moncheite (PtTe2) by vdW-DF-cx => calculated excess of a free layer's least direct gap over its band gap 0.48 eV, depth of a free layer's highest filled level below the vacuum's 4.79 eV, step in the vacuum level across a free layer 0.00 eV, calculated excess of a free layer's band gap over the crystal's 0.64 eV, net moment of a free layer 0 μB per nm²
Na2LiPO4 (space group Pmn21) by DD-r²SCANH => excess of the least direct gap over the band gap by DD-r2SCANH 0.00 eV
Mn3SeS2 (space group P-62m) by r²SCAN+rVV10 => net magnetic moment 0.00 μB/atom
MgTiPd2 (space group Fm-3m) by PBE => net magnetic moment 0.00 μB/atom
Ag5CrCl8 (space group Cmmm) by r²SCAN+U => calculated least direct gap 1.36 eV
TeO2 (space group Fm-3m) by r²SCAN+D4 => volume 12.6 Å³/atom; vs measured: TeO2 (P41212): volume = 14.70 Å³/atom (diffraction)
Bi6Cr2O15 (space group Ccc2) by r²SCAN+rVV10 => net magnetic moment 0.00 μB/atom
Mn2NiZnC (space group P4/mmm) by r2SCAN => formation energy -0.10 eV/atom
LiTl3F6 (space group R-3m) by r2SCAN => volume 16.0 Å³/atom
NaZnP (space group P4/nmm) by r²SCANh => calculated least direct gap 1.75 eV, density 3.55 g/cm³, energy above competing phases 16 meV/atom
YMoB3 (space group Cmcm) by PBE => shear modulus 156.3 GPa, Young's modulus 375 GPa
CrSeF (space group I41md) by PBE => formation energy -1.34 eV/atom
CuMnSeI (space group Cc) by a study of an altermagnet's splitting in HSE06 (with r²SCAN's k-mesh correction) => mean altermagnetic splitting in HSE06 0.062 eV
TlCu2NbS4 (space group Pbcm) by HSE06 => calculated least direct gap 2.37 eV, calculated band gap with spin-orbit coupling 2.27 eV
Li5Nd4LuSe2S8 (space group P-1) by r2SCAN (remark: 4f moments left out) => net magnetic moment 0.00 μB/atom
DyI3 (space group C2/m) by rev-vdW-DF2 (remark: 4f moments left out) => net magnetic moment 0.00 μB/atom